Compound; Space group; Case; Functional; Remark; Result; experiment
Mo2N; Pmmn; neutral Mo vacancy (14-fold site), 24-atom cell; DFT (r2SCAN); -; largest shift of a host atom 0.087 Å; -
InGaBi₂; -; (110) thin film, ~13 Å thick, indexed on the ordered crystal's axes, outermost Bi replaced by As; hybrid DFT (HSE06); -; work function 4.22 eV; -
BaCdOSe; P6₃mc, No. 186; point defect In_Cd, 1 out of 8; DD-RSH-CAM; doubtful: the k-mesh, or the interpolation on it, may be too coarse; calculated widest gap near the Fermi level 2.034 eV; -
BaCrO₄; I4₁/amd, No. 141; -; DFT (r2SCAN); -; volume 17.8 Å³/atom; BaCrO4 (Pnma): volume 15.38 Å³/atom (diffraction)
Cu₈Se(100) slab; I4/mmm, No. 139; slab thickness = 3.9 Å; PET-MAD-S 1.6 (machine-learned potential); -; surface energy 1.65 J/m2; -
CoRhF₆(112̄0) slab; R3̄, No. 148; slab thickness = 5.0 Å; hybrid DFT (HSE06); -; ionization potential 9.13 eV; -
Mg₃Y₃LuCo₂; Pm, No. 6; -; PET-OMat-S (machine-learned potential); -; formation energy -0.18 eV/atom; -
Pt3Ni7; C2/m; (100) surface, 12.8 Å film; DFT (r2SCAN); -; "density of states within about 0.2 eV of the Fermi level 0.946 states/eV per atom; spin polarisation near the Fermi level -70.00 %; largest spin moment on one atom 1.040 μB"; -
CaMgB₈; Pmn2₁, No. 31; -; MACE-MPA-0 (machine-learned potential); -; formation energy -0.14 eV/atom; -
CdHg3Te4; Amm2; -; DFT (r2SCAN); -; volume 37.4 Å³/atom; -
Ti₅Mo₅Ge₃Si₃; Cm, No. 8; point defect V_Si⁰ (next to 1 Ge, 5 Mo and 3 Ti), 32-atom supercell; HSE12s; -; density of states within about 0.4 eV of the Fermi level 0.393 states/eV per atom; -
Fe14AlSi; P4/mmm; neutral Fe vacancy (site 4 of 5), 32-atom cell; DFT (r2SCAN); -; "mean outward shift of the defect site's first shell of neighbours -0.104 Å; largest shift of a host atom 0.105 Å"; -
InAl3N2As2; P3m1; (11-20) surface, 3.6 Å film; DFT (LDA); doubtful: it includes the strain energy of another functional's geometry; surface energy 0.51 J/m2; -
Ga₄AlAs₅; I4̄, No. 82; point defect Be_Al, 1 out of 4; DFT (r2SCAN); -; "lattice constant a 8.921 Å; lattice constant c 5.637 Å; mean distance from the doped site to its 4 nearest neighbours 2.286 Å; change in volume per atom -1.438 %"; -
BaYb₂NiO₅; Immm, No. 71; -; DFT (LDA); -; "density of states within about 0.2 eV of the Fermi level 2.210 states/eV per atom; spin polarisation near the Fermi level -85.92 %; largest spin moment on one atom 0.832 μB"; -
Zr6PdSe2; P-62m; (10-10) surface, 19.3 Å film; HISS; -; work function 3.76 eV; -
K2NiF4-type Ca₂SiO₄; -; -; TASK; -; "calculated widest gap near the Fermi level 6.048 eV; calculated gap between filled and empty levels 6.048 eV"; -
PbHfO3; R-3; (10-11) surface, 13.9 Å film; HISS; -; calculated smallest direct gap 3.877 eV; bulk PbHfO3 (perovskite, Pbam): band gap 3.4 eV (optical measurement)
B20 PtAl; P213; Ir substituting for Al, 1 in 32; DFT (r2SCAN); -; substitution energy 3.42 eV; -
Cu₂CdSnTe₄; I4̄2m, No. 121; -; revPBE0; doubtful; calculated widest gap near the Fermi level 1.285 eV; -
MnAlSi(001) slab; P4/nmm, No. 129; slab thickness = 5.7 Å; DFT (LDA); doubtful; magnetic moment 0.52 μB/atom; -
Hf₂Zn₂Ga(110) slab; Cmmm, No. 65; slab thickness = 8.0 Å; hybrid DFT (HSE06); doubtful: it includes the strain energy of another functional's geometry; surface energy 2.07 J/m2; -
RhPd5; P4/mmm; -; SevenNet-0 (machine-learned potential); -; volume 15.2 Å³/atom; -
SnPt₂₃Al₈; P4/mmm, No. 123; -; DFT (LDA); -; density of states within about 0.4 eV of the Fermi level 0.440 states/eV per atom; -
Ag₇Cu₃(101) slab; P4/mmm, No. 123; slab thickness = 8.4 Å; hybrid DFT (HSE06); doubtful: it includes the strain energy of another functional's geometry; surface energy 1.05 J/m2; -
Co₂Cu₂Ni; C2/m, No. 12; -; rev-vdW-DF2; doubtful: it includes the strain energy of another functional's geometry; formation energy 0.11 eV/atom; -
V₃MnIr₄; Cmmm, No. 65; -; r2SCAN-L; doubtful; "density of states within about 0.4 eV of the Fermi level 0.782 states/eV per atom; spin polarisation near the Fermi level -12.51 %; largest spin moment on one atom 2.366 μB"; -
chalcopyrite ZnSiP₂; -; point defect Mg_Si, 1 out of 10; WC; doubtful: it includes the strain energy of another functional's geometry; substitution energy 1.78 eV; -
Zr₂WVC₄; -; (112̄0) thin film, around 8 angstroms thick, outermost zirconium swapped out for tantalum; DFT-PBEsol; -; "mean distance to the nearest neighbour 2.068 Å; height between the outermost atoms 6.510 Å"; -
Zr₆ZnSb₂; P31m, No. 157; point defect Hᵢ⁰, 27-atom supercell, elemental reference states; DFT (r2SCAN); -; formation energy -0.76 eV; -
W₄Te₅S₃; Cm, No. 8; -; PET-MAD-S 1.6 (machine-learned potential); doubtful: it includes the strain energy of another functional's geometry; energy of mixing from WS2 and WTe2 in the P63/mmc structure 28.66 meV/atom; -
Ga₂GeS; I4̄2d, No. 122; -; mBEEF; -; formation energy -0.31 eV/atom; -